Simulation summary

* scheelite scandium vanadate, vanadium-site La, substituted fraction x = 1/8: TASK calculated largest energy gap near the Fermi level 2.408 eV, calculated occupied-unoccupied gap 0.000 eV; vs observed: undoped ScVO4 (I41/amd): optical gap 3.49 eV (77 K, lowest band of the luminescence excitation spectrum)
* B1 aluminum nitride: PBEsol+D3(BJ) calculated largest energy gap near the Fermi level 4.748 eV, calculated occupied-unoccupied gap 4.748 eV; vs observed: AlN (2H, P63mc): band gap 6.2 eV (300 K)
* orthorhombic ordered PbS0.5Te0.5 (No. 26): HSE06 calculated largest energy gap near the Fermi level 0.371 eV, calculated occupied-unoccupied gap 0.371 eV
* karrooite (MgTi2O5) (Cmcm), Cu substituting for Mg, 1 in 6: HSE06 calculated largest energy gap near the Fermi level 3.725 eV, calculated occupied-unoccupied gap 3.725 eV, net magnetic moment of the simulation cell (spin only) 1 μ_B, largest atomic spin magnetic moment 0.766 μ_B; vs observed: undoped MgTi2O5 (pseudobrookite, Cmcm): band gap 3.4 eV
* triclinic Cu10In5B5Se19Br (No. 1): r2SCAN calculated largest energy gap near the Fermi level 0.855 eV, calculated occupied-unoccupied gap 0.000 eV
* monoclinic ordered In0.5Ga0.5N (No. 8): AM05 calculated largest energy gap near the Fermi level 0.528 eV, calculated occupied-unoccupied gap 0.528 eV; vs observed: In0.5Ga0.5N (alloy, wurtzite, P63mc): band gap 1.75 eV (film, 295 K, optical absorption)
* triclinic Y3MnAlPS6 (No. 1), far configuration: HSE06 (remark: not the ground state) calculated largest energy gap near the Fermi level 0.771 eV, calculated occupied-unoccupied gap 0.771 eV, net magnetic moment of the simulation cell (spin only) 8 μ_B, largest atomic spin magnetic moment 4.088 μ_B, pair interaction energy (negative = attractive) -0.136 eV
* Cd15BiSe16 (I-43m): HSE06 calculated largest energy gap near the Fermi level 1.488 eV, calculated occupied-unoccupied gap 0.000 eV
* monoclinic NaCuMnSe2 (No. 8): PBEsol (remark: doubtful: it relaxed to a cell whose proportions differ from the given one's by over 8%) calculated largest energy gap near the Fermi level 0.656 eV, calculated occupied-unoccupied gap 0.656 eV
* trigonal ZrSn2S3Se3 (No. 156): DD-RSH-CAM calculated largest energy gap near the Fermi level 1.287 eV, calculated occupied-unoccupied gap 1.287 eV
* trigonal ordered Mg0.25Zn0.75S (No. 156): PBEsol calculated largest energy gap near the Fermi level 2.148 eV, calculated occupied-unoccupied gap 2.148 eV; vs observed: Mg0.25Zn0.75S (alloy, P63mc): band gap 3.95 eV (film, 300 K, optical transmission)
* HfSi2C3 (P3m1), Ta substituting for Si (site 3 of 4), 1 in 16: PBEsol calculated largest energy gap near the Fermi level 1.065 eV, calculated occupied-unoccupied gap 0.000 eV